- gamma-GeTe (Pnma): r²SCAN+rVV10 formation energy 0.0 eV per atom; vs experiment: GeTe (R3m): formation enthalpy -49.5 kJ/mol (powder, 298 K)
- Ti2TaPd (P4/mmm, #123): r2SCAN colour CIELAB (L*) 81, colour CIELAB (a*) 1, colour CIELAB (b*) 9, colour CIELAB (C*) 9
- Nb12RhPt3 (Pmmm, #47): r2SCAN formation energy -0.4 eV per atom
- KTlBeI4 (P2_1/m, #11): r²SCAN+rVV10 formation energy -1.0 eV per atom
- LaNi8P2 (C2/m, #12): r2SCAN mean Bader basin volume (La) 18.8 Å³, mean Bader basin volume (Ni) 11.5 Å³, mean Bader basin volume (P) 13.4 Å³
- Rh5ZnAl4 (P4/mmm, #123): r2SCAN permittivity at 633 nm (ε1) 1.2, permittivity at 633 nm (ε2) 17
- AuAlSe2 (C2, #5): HSE06 computed least direct gap 2.65 eV, computed band gap with spin-orbit coupling 2.39 eV, computed least direct gap with spin-orbit coupling 2.51 eV
- Cu3Zn5 (Cmmm, #65): r2SCAN mean Bader charge (Cu) -0.19 e, mean Bader charge (Zn) 0.11 e